Crystal & Space group & System & Method & Remark & Result & experimental value \\
\hline
LaAsS & Pnma & - & r2SCAN, with faces that PET-OMat relaxed and DFT didn't & - & formation energy of a 5 nm particle, from slabs that a learned potential alone relaxed -1.789 eV per atom & - \\
thallium cadmium chloride TlCdCl$_3$ & Pnma & S$_{Cl}$ & the study of a defect (r2SCAN+rVV10, against HSE06's band edges, with one trapped carrier's self-interaction removed) & - & defect's formation energy in mid-gap, under the growth that favours it 0.03 eV & - \\
rubidium sodium barium hydride RbNa$_2$BaH$_5$ & C2 & - & hybrid DFT (HSE06) & - & theoretical least direct gap 4.38 eV & - \\
LiAsClF$_5$ & P1 & - & r2SCAN+rVV10 & - & volume 13.8 Å³ per atom & - \\
ThRh & Cmcm & - & DFT-PBE & - & density 11.90 g/cm³; energy above competing phases -135 meV/atom; cohesive energy 6.95 eV/atom; states at Fermi level 0.62 per eV per atom & - \\
B2 LiPd & - & - & r2SCAN+rVV10 & - & volume 12.8 Å³ per atom & volume = 13.19 Å³/atom (diffraction) \\
hafnium iridium boride HfIr$_3$B$_4$ & P6$_3$/m & H$_{i}$ & DFT (r2SCAN) & - & binding energy of one added H atom -1.63 eV; volume that one added H atom takes up 7.9 Å³; change of the cell's net moment with one H atom added 0.00 μB & - \\
Sr$_2$AlSbO$_6$ & Fm-3m & - & hybrid DFT (HSE06) & - & theoretical least direct gap 4.10 eV & - \\
cadmium-doped GaSe (10^17.3 cm⁻³) codoped with tellurium (10^19.5 cm⁻³) and grown at T = 750 °C with anion share 1 & - & - & HSE06 defect and phase energies in mass-action equilibrium & - & supersaturation 0.210 eV & - \\
H|Ge1Si2|H at +1.5% strain with 12.5×10¹² electrons per cm² & - & - & our DFT code (LDA, rigid bands) & - & Stark shift of the gap 68 meV; gate voltage 1.43 V; capacitance-equivalent thickness 1.71 nm & - \\
lanthanum lutetium aluminum oxide LaLuAl$_2$O$_6$ & R3 & - & r2SCAN, of the electrons alone, at long wavelengths & - & refractive index 2.024; birefringence 0.034 & - \\
GaAs: the GaAs(110) surface with 1 O, 1 S and 2 H added, structure 5390f5 & - & - & our DFT code (PBEsol) & - & energy from the start -0.28 eV & - \\
Tl$_3$OBr & P6$_3$/mmc & - & hybrid DFT (HSE06) & - & theoretical band gap 1.85 eV & - \\
thallium chloride TlCl$_3$ & C2/m & - & r2SCAN+rVV10 & - & volume 27.7 Å³ per atom & - \\
actinium gallium germanide AcGaGe & P6$_3$/mmc & (10-12) surface plane & DFT (r2SCAN) & - & work function 3.57 eV & - \\
CsSb2F7 & C2/c & - & DFT (r2SCAN) & - & electronic permittivity by r2SCAN 2.53 & - \\
HfO2: polar orthorhombic HfO2 with 1 N and 3 H added, and 1 O removed, in charge state −1, structure 6cdb92 & - & - & our DFT code (PBEsol) & - & energy from the start 0.15 eV & - \\
Pt3Sn/Ir/Re(0001) at +1% strain, 250 °C & - & - & RPBE & - & lowest exchange energy with the second layer 1.07 eV; CO adsorption energy -0.901 eV & - \\
Mg5Cu3Sb5 & Imm2 & - & DFT (r2SCAN) & - & density 5.41 g/cm³; cohesive energy 2.86 eV/atom; states at Fermi level 0.328 per eV per atom & - \\
silver copper zinc bromide AgCuZnBr$_4$ & I-4 & - & DFT (r2SCAN) & - & formation energy -0.67 eV per atom & - \\
silver antimonide Ag$_{11}$Sb & R-3m & - & DFT (r2SCAN) & - & volume 18.0 Å³ per atom & - \\
Tl2Cd2O3 & P21/c & - & r2SCAN+rVV10 & - & theoretical band gap 0.98 eV & - \\
MoS2, doped with 10^20.5 cm⁻³ Ti, grown at 1100 °C with anion share 0.3 & - & - & our DFT code (r2SCAN) & in holes, at the solubility limit & log10 of the doping limit per cm³ 18.02 & - \\
niobium-doped WSe$_2$ with a dopant concentration of 10^17.1 cm⁻³, annealed at 425 °C after growth at 1100 °C, an anion share of 0.3 and a hydrogen partial pressure of 10^−3.5 bar & - & - & our DFT code (r2SCAN) & - & log10 of the holes per cm³ 17.02; acceptor level 0.0823 eV; log10 of the solubility per cm³ 21.08; supersaturation -1.66 eV & - \\
intermetallic Co$_2$Ni$_3$Al$_4$ & P-31m & - & DFT (r2SCAN) & - & volume 11.7 Å³ per atom & - \\
CsAs$_4$O$_6$I(0001) & P6/mmm & - & r2SCAN+rVV10 & - & semilocal ionisation energy 6.28 eV; semilocal electron affinity 3.31 eV & - \\
intermetallic Cs$_2$Pd$_3$Hg$_4$Pb(0001) & R-3m & - & DFT (r2SCAN) & - & work function 1.05 eV & - \\
HfNI & Pmmn & - & r2SCAN+D4 & - & volume 24.1 Å³ per atom & - \\
Rb2NaHoCl6 & I4/m & - & r2SCAN+rVV10 & - & depth of the self-trapped hole's level 3.08 eV; hole self-trapping energy 1.10 eV & - \\
tantalum manganese iron silicide TaMnFeSi & F-43m & - & DFT (r2SCAN) & - & shear modulus 155 GPa; Young's modulus 390 GPa & - \\
PdSO4 & C2/c & - & hybrid DFT (HSE06) & - & theoretical band gap 3.16 eV & - \\
H$_3$CO-Si(O)(O)-Si-PH$_2$ dimer structure at ε = +0.5% & - & - & VASP (PBE, half hole) & - & O 1s shift 0.34 eV; Si 2p shift of the left atom 2.68 eV & - \\